Simulation summary

* Ni2Co5SiGe3 (No. 187): DFT (PBEsol) density of states within about 0.4 eV of the Fermi energy 0.882 states/eV per atom, spin polarization P close to the Fermi level -25.43 %, maximum site-projected spin moment 0.863 Bohr magnetons
* MoW2Ge3Si3 (No. 8), +0.75% biaxial strain in the (001) plane: rev-vdW-DF2 density of states within about 0.2 eV of the Fermi energy 0.162 states/eV per atom
* NbSe2Br2 (No. 12), +3.6% biaxial strain in the (001) plane: SevenNet-l3i5+D3(BJ) (machine-learned potential) strain energy per atom 15.14 meV atom⁻¹, half-trace of the in-plane stress tensor (compression negative) 2.469 GPa
* silicon(IV) sulfide (No. 14): PBE+D3(BJ) computed band gap 2.92 eV
* AlY7N8 (No. 8): MACE-MPA-0+D3(BJ) (machine-learned potential) (remark: without LO-TO splitting) highest Γ-point phonon frequency 558 cm-1
* NbBiBa2O6 (No. 25): rVV10 formation energy from the elements -2.59 eV per atom
* Cd4RbAs3 (No. 166), +2% biaxial strain in the (0001) plane, other dimensions held: DFT-LDA computed band gap 0.00 eV
* Zn5Mg3S8 (No. 6): DFT (PBE) average volume per atom 22.3 Å^3/atom
* Sn3TiO6 (No. 123): r2SCAN meta-GGA computed band gap 1.55 eV
* PtHfSSe3 (No. 156): PBEsol+D3(BJ)-ATM average volume per atom 20.6 Å^3/atom
* Ga5Al3As8 (P3m1), P3m1 order with 12% unlike pairs: PET-MAD-S 1.6 (machine-learned potential) E_rel (reference: P3m1 ordering, 25% unlike pairs) -0.369 meV atom⁻¹
* disilver sulfide (No. 224): DFT (PBEsol) average volume per atom 25.2 Å^3/atom; vs experimental value: Ag2S (P21/c): volume 17.97 Å³/atom (diffraction)
* CdPbSb4O12 (No. 162): SevenNet-l3i5 (machine-learned potential) elastic constant C44 31.88 GPa
* AlBNAs (P-6m2): PBE+D3(BJ) K0 81 GPa
* Zr3HfC4 (No. 123): DFT (PBEsol) average volume per atom 12.6 Å^3/atom
* CuCoTi2 (No. 123): DFT-LDA computed band gap 0.00 eV